Simulation summary

| Compound | Space group | Case | Theory | Remark | Result | observed |
|---|---|---|---|---|---|---|
| In | I4/mmm | +1.5% biaxial strain in the (100) plane | DFT (PBEsol) | - | resistivity at 300 K 9 μΩ cm | unstrained In (body-centred tetragonal, I4/mmm): resistivity 8.37 μΩ cm (293 K) |
| tantalum niobium silicide (Ta5NbSi2) | P-4m2, No. 115 | - | HSE06 hybrid DFT | - | formation energy -0.4 eV/atom | - |
| indium gallium sulfide (InGaS2) | I4/mcm, No. 140 | - | Hartree-Fock | - | volume 28 Å³/atom | - |
| BaTaNO2 | P4mm, No. 99 | - | r2SCAN meta-GGA | - | static dielectric constant 33 | BaTaNO2 (alloy, Pm-3m): static permittivity 220 (film, low-frequency dielectric measurement) |
| AlPt2In | Cmcm | - | SevenNet-0 (machine-learned potential) | without LO-TO splitting | highest zone-center phonon 331 cm-1 | - |
| LiIrS2 | P-3m1 | - | DFT-LDA | without LO-TO splitting | highest zone-center phonon 367 cm-1 | - |
| HCl | Cmc21, No. 36 | under an applied pressure of 1 GPa | rVV10 | - | computed smallest direct gap 5.454 eV | - |
| TaNb3AsBi3 | Pmm2, No. 25 | uniaxial [010] strain of -1.2% | DFT (PBEsol) | - | lowest optical phonon at the zone centre (negative if imaginary) 40.58 cm⁻¹ | - |
| Cu3TaS2Te2 | Cmm2, No. 35 | under an applied pressure of 4 GPa | DFT (PBEsol) | - | static dielectric constant 10 | - |
| inverse perovskite La3InO | - | under an applied pressure of 1 GPa | r2SCAN meta-GGA | - | lowest optical phonon at the zone centre (negative if imaginary) 89.02 cm⁻¹ | - |
| Mn-Ru compound Mn3Ru | Pm-3m, No. 221 | - | r2SCAN meta-GGA | doubtful | lattice constant a 3.563 Å | - |
| NaHS | P21/m | on the lattice of NaHSe | CAM-B3LYP | - | computed smallest direct gap 6.799 eV | - |
| rubidium iridium telluride (RbIrTe2) | P-3m1, No. 164 | - | r2SCAN meta-GGA | - | formation energy -0.6 eV/atom | - |
| Al2Tl2SSe3 | P3m1, No. 156 | - | GW (G0W0 from HSE06) | - | computed smallest direct gap 2.045 eV | - |
| Al5N2P2Sb | R3m, No. 160 | uniaxial [11-20] strain of +0.75% | r2SCAN meta-GGA | - | energy relative to the unstrained cell 0.113 meV/atom; uniaxial stress, positive in tension 0.335 GPa | - |
| strontium rhodium silicide (SrRhSi3) | I4mm, No. 107 | - | PET-OMAD-S (machine-learned potential) | - | shear modulus (Hill average) 42.42 GPa; Young's modulus (Hill average) 111.1 GPa; elastic constant C11 127.8 GPa; elastic constant C12 79.11 GPa; elastic constant C13 74.29 GPa; elastic constant C33 167.1 GPa | - |
| SrCaRh2Sn2 | Imma | - | SevenNet-l3i5 (machine-learned potential) | - | volume 26 Å³/atom | - |
| Sc2ZrTiAu8 | I4/mmm | - | HSEsol | - | volume 18 Å³/atom | - |
| Ag4Al | Immm | at 5 GPa | WC | - | density of states within about 0.2 eV of the Fermi level 0.236 states/eV per atom | - |
| A15 Nb3Si | Pm-3n | +1% uniaxial strain along [110], other dimensions held | DFT-LDA | - | density of states within about 0.2 eV of the Fermi level 1.309 states/eV per atom; energy relative to the unstrained cell 1.615 meV/atom; uniaxial stress, positive in tension 2.944 GPa | - |
| Mg-Zr-Cd compound Mg2Zr2Cd | I4/mmm, No. 139 | - | rMS-RPBEl | - | volume 22 Å³/atom | - |
| titanium chromium hydride (Ti2CrH2) | I4/mmm, No. 139 | - | DFT (PBEsol) | - | bulk modulus 165 GPa | - |
| AlGa2PAs2 | I-4m2, No. 119 | uniaxial [100] strain of +2% | DFT (PBEsol) | - | energy relative to the unstrained cell 3.096 meV/atom; uniaxial stress, positive in tension 2.246 GPa | - |
| Cd2HgSSe2 | P1, No. 1 | - | MACE-MPA-0 (machine-learned potential) | - | bulk modulus 42 GPa | - |